Computed values

[r2SCAN meta-GGA] rhombohedral La2NiMnO6 (space group R-3): net spin moment = 0.5 μB/atom; vs observed: La2NiMnO6 (B-site ordered monoclinic double perovskite, P21/c): saturation moment per atom 0.425 μB (ceramic, 10 K, SQUID-VSM magnetometry)
[r2SCAN meta-GGA] La2MnPdO6 (space group P21/c) (remark: the magnetic order is undecided): net spin moment = 0.0 μB/atom